Simulation summary

When Al$_3$Ga$_3$Au$_2$Ir$_2$ in Pm is calculated with LDA, the formation energy is -0.52 eV/atom.
When MoTiSe$_2$Te$_2$ in P$\bar{6}$m2 is calculated with LDA, the formation energy is -0.58 eV/atom.
When NiAsS$_3$ in C2/m is calculated with rev-vdW-DF2, the formation energy is -0.20 eV/atom.
When AlN in F-43m is calculated with SevenNet-l3i5 (machine-learned potential), the formation energy is -1.44 eV/atom. In the lab, AlN (P63mc) shows a formation enthalpy of -318 kJ/mol (298 K, Kubaschewski thermochemical tables).
When NiPdGe in P-62m is calculated with PBE, the formation energy is -0.42 eV/atom.
When HgCd$_4$Se$_5$ in P6$_3$mc is calculated with MACE-MPA-0+D3(BJ) (machine-learned potential), the formation energy is -0.50 eV/atom.
We ran PBEsol on TiVC in P3m1 and found that its formation energy is -0.56 eV/atom.
We ran r2SCAN+rVV10 on NbPbO$_3$ in Pm$\bar{3}$m and found that its formation energy is -2.23 eV/atom.
We ran SevenNet-l3i5 (machine-learned potential) on NiPtCo$_2$P$_2$ in P$\bar{6}$2m and found that its formation energy is -0.38 eV/atom.
When CuV$_4$As in P4/mcc is calculated with PBE, the formation energy is 0.00 eV/atom.
When NbMoN$_2$ in I4$_1$/amd is calculated with PW91 (remark: doubtful: it includes the strain energy of another functional's geometry), the formation energy is -0.55 eV/atom.
We ran PET-OMAD-S (machine-learned potential) on Ge$_2$SiN$_4$ in Pm and found that its formation energy is -0.53 eV/atom.
When Ni$_2$Pt$_2$IrSi$_4$ in P3m1 is calculated with PBE, the formation energy is -0.32 eV/atom.
When In$_2$Mg$_2$O$_5$ in P6$_3$/mmc is calculated with PBE, the formation energy is -1.98 eV/atom.
We ran AM05 on Pt$_2$KS$_3$ in R$\bar{3}$m (remark: doubtful: it includes the strain energy of another functional's geometry) and found that its formation energy is -0.65 eV/atom.
We ran PBE+U on Tl$_3$Gd$_4$Ho in I4/mcm and found that its formation energy is -0.28 eV/atom.